Computed values

NaZnMoO4(OH) [Pnma], (103) surface by r2SCAN+rVV10 -> specific surface energy 0.7 J/m2
Ba2Zn5O7 [Cmc21] by r2SCAN, for one domain at 0 K -> magnitude of d33 along [001] 1.8 pC/N
AlSbO4 [Cmmm] by r2SCAN, at 300 K with vibrations -> equilibrium volume at 300 K (r2SCAN + phonons) 10.29 A^3/atom
Sm4TaN5 [C2/m] by r2SCAN -> formation enthalpy -1.6 eV/atom
VOF3 [I4_1/a] by r2SCAN -> electronic dielectric permittivity εel (r2SCAN meta-GGA) 2.64
Ge2TeSe [R-3m] by HSE06 -> theoretical lowest direct bandgap 0.53 eV
2H-WSe2 [P63/mmc] by optB86b-vdW -> formation enthalpy -0.6 eV/atom; vs observed: formation enthalpy = -0.64 eV per atom (at 298 K)
Sc3InO6 [Pcca], wavelength: 193, thickness: 1200, diameter: 40, bias: 3, gap: HSE06, bands: semilocal by a photodiode's simulation (drift-diffusion, with HSE06's gap and AMSET on r2SCAN's bands) -> photodetector bandwidth 13.19 GHz, quantum efficiency under 193 nm illumination 100 %, bandwidth × quantum efficiency 13.19 GHz, J_sat 2182.6 A/cm²
WO2 [C2/c] by r2SCAN+U -> theoretical density 9.11 g/cm³; vs observed: WO2 (monoclinic, P21/c): density = 10.82 g/cm³ (X-ray density)
SrTc2Ge2 [Imma] by r2SCAN -> formation enthalpy -0.4 eV/atom
ScAlN2 [Pna21], (100) surface by r2SCAN -> ionization potential 4.5 eV
La4PdGa6Al6 [Im-3m] by a learned potential, Reuss's bound at 300 K, on a structure that the potential relaxed and DFT didn't -> KR (300 K, MLIP) 75.0 GPa
Mg3Zr12N16 [Im-3m] by r2SCAN -> photon-energy span of the optically clear window above the lowest-lying plasmon mode 0.12 eV, hyperbolic window width ΔE 0.00 eV, chroma in the L*a*b* color space 5, color coordinate L* 40, CIE a* -2, CIELAB yellow-blue coordinate b* -5
ZnPtW2S8 [P4_2/mcm] by r2SCAN with independent particles and HSE06's gap -> spread in the absorption edge across light polarizations 0.22 eV, high-frequency dielectric constant ε∞ in the independent-particle approximation 6.30, photovoltaic efficiency limit for an absorber thickness of 500 nm 9.5 %, linear absorption coefficient at a wavelength of 589 nm 0.11 per μm
rock-salt PbTe, (210) slab by r2SCAN+rVV10 -> specific surface energy 0.4 J/m2
TlI3 [P-3c1] by HSE06 -> theoretical lowest direct bandgap 2.01 eV